cubic zirconium nitride, at 5 GPa / PET-OMAD-S (machine-learned potential) / speed of sound (longitudinal, polycrystalline): 7.778 km/s / shear sound speed (polycrystalline): 4.354 km/s / elastic Debye temperature θD: 638.4 K [measured: ZrN (Fm-3m) at ambient pressure: Debye temperature 515 K (calorimetric)]
Ca-Cd-Hg compound Ca₃Cd₂Hg (space group #164) / PBEsol / speed of sound (longitudinal, polycrystalline): 3.454 km/s / shear sound speed (polycrystalline): 1.990 km/s / elastic Debye temperature θD: 221.1 K
B₈NP₇ (space group #156) / PET-OMAD-S (machine-learned potential) / speed of sound (longitudinal, polycrystalline): 11.16 km/s / shear sound speed (polycrystalline): 7.058 km/s / elastic Debye temperature θD: 1047 K
B2 BePd (space group Pm-3m) / PET-OMat-S (machine-learned potential) / speed of sound (longitudinal, polycrystalline): 5.451 km/s / shear sound speed (polycrystalline): 2.682 km/s / elastic Debye temperature θD: 399.7 K
α-lithium oxide, at 10 GPa / PET-OMAD-S (machine-learned potential) / speed of sound (longitudinal, polycrystalline): 10.04 km/s / shear sound speed (polycrystalline): 6.120 km/s / elastic Debye temperature θD: 1041 K
C15 V₂Zr / PET-MAD-S 1.6 (machine-learned potential) / speed of sound (longitudinal, polycrystalline): 4.791 km/s / shear sound speed (polycrystalline): 2.163 km/s / elastic Debye temperature θD: 283.9 K [measured: Debye temperature 219 K (Laves phase, calorimetric)]
niobium (Nb) (space group #229) / PBEsol / speed of sound (longitudinal, polycrystalline): 5.078 km/s / shear sound speed (polycrystalline): 1.917 km/s / elastic Debye temperature θD: 249.6 K [measured: longitudinal speed of sound 4.92 km/s (polycrystal, 293 K), transverse speed of sound 2092 m/s (293 K), Debye temperature 275 K (bcc, 298 K)]
lithium hydride (LiH) (space group #225) / PET-OMAD-S (machine-learned potential) / speed of sound (longitudinal, polycrystalline): 10.17 km/s / shear sound speed (polycrystalline): 6.667 km/s / elastic Debye temperature θD: 1096 K [measured: longitudinal speed of sound 10.15 km/s (polycrystal, 298 K, 7Li isotope, Voigt average of single-crystal constants, ultrasound), transverse speed of sound 6.75 km/s (polycrystal, 298 K, 7Li isotope, ultrasound), Debye temperature 1190 K (calorimetric, 7LiH, low-temperature value)]
rocksalt potassium chloride (space group #225), at 2 GPa / PET-OMAD-S (machine-learned potential) / speed of sound (longitudinal, polycrystalline): 4.396 km/s / shear sound speed (polycrystalline): 2.254 km/s / elastic Debye temperature θD: 248.1 K [measured: KCl (Fm-3m) at ambient pressure: longitudinal speed of sound 4.09 km/s; KCl (cubic, Fm-3m) at ambient pressure: Debye temperature 235 K; KCl (sylvite, Fm-3m) at ambient pressure: transverse speed of sound 2.18 km/s (isotropic polycrystal average)]
ordered Sc₀.₅Al₀.₅N (space group #160), -0.5% uniaxial strain along [1-100] / PBEsol / speed of sound (longitudinal, polycrystalline): 8.471 km/s / shear sound speed (polycrystalline): 4.068 km/s / elastic Debye temperature θD: 589.9 K
zinc-blende ZnSe (space group F-43m), +2% biaxial strain in the (001) plane / PBEsol / speed of sound (longitudinal, polycrystalline): 4.329 km/s / shear sound speed (polycrystalline): 2.319 km/s / elastic Debye temperature θD: 272.5 K [measured: unstrained ZnSe (F-43m): longitudinal speed of sound 4.37 km/s, transverse speed of sound 2.46 km/s; unstrained ZnSe (zincblende, F-43m): Debye temperature 271 K (calorimetric, low-temperature limit)]
ordered Hf₀.₇₅Ti₀.₂₅C (space group #221) / PBEsol / speed of sound (longitudinal, polycrystalline): 6.735 km/s / shear sound speed (polycrystalline): 4.120 km/s / elastic Debye temperature θD: 596.4 K
rocksalt rubidium iodide / LDA / speed of sound (longitudinal, polycrystalline): 2.422 km/s / shear sound speed (polycrystalline): 1.262 km/s / elastic Debye temperature θD: 118.1 K [measured: longitudinal speed of sound 2.24 km/s (B1, polycrystal), transverse speed of sound 1.198 km/s (298 K), Debye temperature 103 K]
lead fluoride (PbF₂) (space group #225), at 15 GPa / PET-OMAD-S (machine-learned potential) / speed of sound (longitudinal, polycrystalline): 4.249 km/s / shear sound speed (polycrystalline): 1.420 km/s / elastic Debye temperature θD: 196.0 K [measured: PbF2 (fluorite, Fm-3m) at ambient pressure: longitudinal speed of sound 3.431 km/s (300 K, Hill average of single-crystal elastic constants, ultrasonic pulse), transverse speed of sound 1.7 km/s (single crystal, 298 K, Hill average of single-crystal constants, resonance), Debye temperature 230 K (low-temperature limit)]
sodium iodide (NaI) (space group #225), at 0.5 GPa / PET-OMAD-S (machine-learned potential) / speed of sound (longitudinal, polycrystalline): 2.838 km/s / shear sound speed (polycrystalline): 1.568 km/s / elastic Debye temperature θD: 163.9 K [measured: NaI (Fm-3m) at ambient pressure: longitudinal speed of sound 2.72 km/s (298 K); NaI (NaCl structure, Fm-3m) at ambient pressure: transverse speed of sound 1.518 km/s (polycrystal, derived from elastic constants and density, VRH average); NaI (cubic, Fm-3m) at ambient pressure: Debye temperature 164 K (single crystal)]
calcium zinc oxide CaZn₃O₄ (space group #215) / SevenNet-l3i5 (machine-learned potential) / speed of sound (longitudinal, polycrystalline): 5.643 km/s / shear sound speed (polycrystalline): 2.451 km/s / elastic Debye temperature θD: 345.3 K
BGaNP (space group #156), -1.5% biaxial strain in the (0001) plane / PBEsol / speed of sound (longitudinal, polycrystalline): 8.743 km/s / shear sound speed (polycrystalline): 5.193 km/s / elastic Debye temperature θD: 760.5 K
Li8Se3S (space group Pm-3m) / PBEsol / speed of sound (longitudinal, polycrystalline): 5.296 km/s / shear sound speed (polycrystalline): 3.267 km/s / elastic Debye temperature θD: 418.2 K
ordered In₀.₇₅Ga₀.₂₅P (space group #215) / PBEsol / speed of sound (longitudinal, polycrystalline): 5.054 km/s / shear sound speed (polycrystalline): 2.790 km/s / elastic Debye temperature θD: 321.0 K
antiperovskite CdCNi3 (space group Pm-3m) / PET-OMAD-S (machine-learned potential) / speed of sound (longitudinal, polycrystalline): 5.739 km/s / shear sound speed (polycrystalline): 2.887 km/s / elastic Debye temperature θD: 433.0 K [measured: Debye temperature 352 K (calorimetric, specific heat)]
yttrium rhodium carbide YRh₃C (space group #221) / PBEsol / speed of sound (longitudinal, polycrystalline): 5.911 km/s / shear sound speed (polycrystalline): 3.016 km/s / elastic Debye temperature θD: 417.4 K
Ca-Hg compound CaHg (space group #166) / PET-OMAD-S (machine-learned potential) / speed of sound (longitudinal, polycrystalline): 2.968 km/s / shear sound speed (polycrystalline): 1.687 km/s / elastic Debye temperature θD: 189.2 K
ordered InSb₀.₂₅P₀.₇₅ (space group #215) / PBEsol / speed of sound (longitudinal, polycrystalline): 4.329 km/s / shear sound speed (polycrystalline): 2.329 km/s / elastic Debye temperature θD: 256.4 K
Nb-Mo compound NbMo (space group #221), 1 + 1 superlattice / PBEsol / speed of sound (longitudinal, polycrystalline): 6.003 km/s / shear sound speed (polycrystalline): 2.985 km/s / elastic Debye temperature θD: 393.2 K [measured: Nb0.5Mo0.5 (alloy, bcc, Im-3m): Debye temperature 380 K (calorimetric)]
cobalt nickel silicide CoNiSi₄ (space group #123) / PBEsol / speed of sound (longitudinal, polycrystalline): 7.644 km/s / shear sound speed (polycrystalline): 4.059 km/s / elastic Debye temperature θD: 579.7 K
cubic rubidium sulfide, -1.6% biaxial strain in the (001) plane / PBEsol / speed of sound (longitudinal, polycrystalline): 3.170 km/s / shear sound speed (polycrystalline): 1.627 km/s / elastic Debye temperature θD: 163.6 K
iron (Fe) (space group #225) / PET-OMAD-S (machine-learned potential) / speed of sound (longitudinal, polycrystalline): 7.743 km/s / shear sound speed (polycrystalline): 4.584 km/s / elastic Debye temperature θD: 705.0 K [measured: Fe (Im-3m): longitudinal speed of sound 5920 m/s (acoustic wave velocities); Fe (phase not stated): Debye temperature 453 K (32 to 95 K, calorimetric, heat capacity Debye fit); Fe (α, Im-3m): transverse speed of sound 3.24 km/s (298 K)]
zinc telluride (ZnTe) (space group #216), +3% biaxial strain in the (001) plane / PBEsol / speed of sound (longitudinal, polycrystalline): 3.714 km/s / shear sound speed (polycrystalline): 2.042 km/s / elastic Debye temperature θD: 221.8 K [measured: unstrained ZnTe (F-43m): longitudinal speed of sound 3.8 km/s (298 K), Debye temperature 223 K]
Ta-W-Ti compound TaWTi₂ (space group #216) / PBEsol / speed of sound (longitudinal, polycrystalline): 4.607 km/s / shear sound speed (polycrystalline): 2.061 km/s / elastic Debye temperature θD: 272.8 K
rock-salt BaSe (space group Fm-3m) / LDA / speed of sound (longitudinal, polycrystalline): 3.828 km/s / shear sound speed (polycrystalline): 2.152 km/s / elastic Debye temperature θD: 219.6 K
Pd (space group Fm-3m) / LDA / speed of sound (longitudinal, polycrystalline): 4.919 km/s / shear sound speed (polycrystalline): 2.104 km/s / elastic Debye temperature θD: 292.5 K [measured: longitudinal speed of sound 4.68 km/s (polycrystal), transverse speed of sound 1.958 km/s (298 K, quasi-isotropic), Debye temperature 274 K (compiled low-temperature limit)]
gamma-silver iodide / GFN1-xTB (tight binding) / speed of sound (longitudinal, polycrystalline): 3.167 km/s / shear sound speed (polycrystalline): 1.315 km/s / elastic Debye temperature θD: 134.2 K [measured: longitudinal speed of sound 2.28 km/s (B3, polycrystal), transverse speed of sound 0.86 km/s (B3, polycrystal), Debye temperature 134 K (zincblende)]